Measurements on AlGaO3 (alloy, R-3c) find a band gap of 6.45 eV (film, XPS energy-loss onset). According to r²SCANh, monoclinic AlGaO3 in C2/m, monoclinic has a calculated lowest direct bandgap of 5.08 eV, a D_calc of 4.93 g/cm^3 and a formation energy ΔEcp relative to the most competing phases of 3 meV per atom.
At the hybrid DFT (HSE06) level, AsCuSeTh in P21/c, monoclinic shows a calculated lowest direct bandgap of 1.05 eV and a calculated E_gap with SO coupling of 0.85 eV.
According to r²SCAN+rVV10, Ba2S5Se3Ta4 in Pmc21, orthorhombic has a calculated lowest direct bandgap of 0.85 eV.
According to hybrid DFT (HSE06), F18Ge3SiTi2 in P-1, triclinic has a calculated lowest direct bandgap of 5.17 eV.
At the hybrid DFT (HSE06) level, Ca3MgO6Tc in R-3c, rhombohedral shows a calculated lowest direct bandgap of 3.32 eV.
At the hybrid DFT (HSE06) level, Cs3AgAu2As2 in C2/m shows a calculated lowest direct bandgap of 1.85 eV.
At the hybrid DFT (HSE06) level, CdCr2S3 in Cc shows a calculated lowest direct bandgap of 0.76 eV.
According to DFT (r2SCAN), K4FeTe3 in C2/c has a calculated lowest direct bandgap of 1.22 eV.